Simulation summary

| compound | space group | system | method | result | measured |
|---|---|---|---|---|---|
| Ga2GeTe | I-42d | (110) slab | PBEsol | ionization potential 4.6 eV | - |
| BiCu3Ni4O12 | Im-3 | - | r2SCAN | density 7.35 g/cm³; energy above competing phases 7 meV/atom; cohesive energy 4.28 eV/atom; states at Fermi level 0.17 per eV per atom | - |
| In2SiO5 | Pnnm | - | PBE0 | formation energy -2.1 eV/atom | - |
| MnCoB3 | Cmcm | - | PBEsol, harmonic | lowest optical phonon at Γ (negative if imaginary) by PBEsol 151 cm⁻¹; highest phonon at Γ without the LO shift by PBEsol 916 cm⁻¹; lowest phonon among the waves that double the cell (negative if imaginary) by PBEsol 88 cm⁻¹; most imaginary phonon (negative, or 0 if there is none) by PBEsol 0 cm⁻¹; top of the phonon spectrum by PBEsol 943 cm⁻¹; mean phonon frequency by PBEsol 459 cm⁻¹ | - |
| MnGaAl3 | Imma | - | r2SCAN | bulk modulus 85 GPa | - |
| CaZn3Ti4O12 | Im-3 | - | r2SCAN+U | volume 10 Å³/atom | - |
| CsAgTe2 | C2/m | - | perturbation theory (r2SCAN) | electronic permittivity, as AMSET was given it 8.6 | - |
| Ta2MnFe3 | P63/mmc | (10-10) slab | r2SCAN | surface energy 3.0 J/m2 | - |
| NaInCl4 | C2/m | gap: G0W0 | the Bethe-Salpeter equation (on r2SCAN's bands) | binding energy of the lowest singlet exciton by the Bethe-Salpeter equation 1.162 eV; height of the first bright exciton above the lowest singlet 52 meV; separation of the lowest singlet from the first that isn't dark 52 meV; total oscillator strength of the first bright exciton 0.60 per nm³; best-polarised oscillator strength of the first bright exciton 1.8 per nm³; height of the lowest singlet exciton above the lowest triplet 309.1 meV | - |
| Y2SiSe | I41/amd | - | r2SCAN | density 4.79 g/cm³; energy above competing phases 12 meV/atom; cohesive energy 5.39 eV/atom; states at Fermi level 0.13 per eV per atom | - |
| Sr7W4O19 | C2/m | - | HSE06 | volume 13 Å³/atom | - |
| Ta4Nb4Ru | R3 | - | r2SCAN+rVV10 | volume 17 Å³/atom | - |
| KYO2 | R-3m | - | r2SCAN | shear modulus 55 GPa; Young's modulus 137 GPa | - |
| LaCd2 | P6/mmm | - | PBEsol | bulk modulus 53 GPa | - |
| Ti4NbCo5 | P4/mmm | - | r2SCAN | largest atomic moment 1.57 μB; magnetisation 0.47 T; size of the spin polarisation at Fermi level 63 %; lead of parallel spins over the best other order 13 meV per magnetic atom | - |
| CaMgZnP2 | P3m1 | (10-12) surface | r2SCAN+rVV10 | surface energy 1.0 J/m2 | - |
| Sr6BiAl(BO3)6 | R-3 | - | HSE06 | formation energy -2.8 eV/atom | - |
| TlV3O8 | P21/m | - | r2SCAN | formation energy -2.3 eV/atom | - |
| InSb-I | - | - | r2SCAN+rVV10 | formation energy -0.2 eV/atom | formation enthalpy = -30.5 kJ/mol, or -0.158 eV/atom |
| CaTi2SnO6 | Pmc21 | - | HSE06 | computed least direct gap 2.61 eV; computed band gap with spin-orbit coupling 2.44 eV | - |
| Y2Pd7Al12 | P-6 | - | r2SCAN | volume 17 Å³/atom | - |
| Zr2RhCu | P21/m | - | r2SCAN, with faces that a learned potential relaxed and DFT didn't | formation energy of a 5 nm particle, from slabs that a learned potential relaxed and DFT didn't -0.245 eV per atom | - |
| ZnBeGe2N4 | I-4 | - | strained cells' stresses (r2SCAN) | longitudinal modulus, as AMSET was given it 362 GPa | - |
| LaPdSn3 | Cmmm | - | r2SCAN | density 7.69 g/cm³; energy above competing phases 0 meV/atom; cohesive energy 4.26 eV/atom; states at Fermi level 0.28 per eV per atom | - |
| BaAuSn3 | I4mm | - | r2SCAN | bulk modulus 56 GPa | - |
| V3Si2O8 | Cmce | - | r2SCAN | magnetic moment 0.0 μB/atom | - |
| Cu2MgIn2S5 | Cm | (20-1) slab | r2SCAN+rVV10 | surface energy 0.7 J/m2 | - |
| Ti3SiC2 MAX phase | - | - | r2SCAN, quasi-harmonic to first order | mean linear thermal expansion at 300 K by r2SCAN 7.06 10⁻⁶/K; mean linear thermal expansion from 300 to 1000 K by r2SCAN 8.4 10⁻⁶/K; mean Grüneisen parameter at 300 K by r2SCAN 1.55; thermal pressure coefficient at 300 K by r2SCAN 3.99 MPa/K | linear thermal expansion coefficient = 8.9 10⁻⁶/K (323 to 1473 K) |
| L12 YPt3 | Pm-3m | - | Ziman's formula (on r2SCAN's electron-phonon coupling, with PBEsol's spin-orbit correction) | rise of the phonon-limited resistivity with temperature at 300 K in r2SCAN, with any correction for spin-orbit coupling 0.347 % per K | - |
| Ba5As3O | I4/mcm | - | r2SCAN | bulk modulus 32 GPa | - |
| Sc5Tl4 | P63/mcm | - | r2SCAN | formation energy -0.4 eV/atom | - |
| pyrite-type MgSe2 | - | - | Boltzmann equation in r2SCAN+rVV10 | share of the lattice thermal conductivity that is tunnelling between modes at 300 K by the Boltzmann equation in r2SCAN 1.83 %; ratio of the best direction's lattice thermal conductivity to the worst's at 300 K by the Boltzmann equation in r2SCAN 1.00; lattice thermal conductivity in its worst direction at 300 K by the Boltzmann equation in r2SCAN 7.39 W/(m K); mean width of the phonons, as a share of their frequency, in r2SCAN with dispersion forces at 300 K 1.1 %; mean lattice thermal conductivity at 300 K by the Boltzmann equation in r2SCAN 7.39 W/(m K) | - |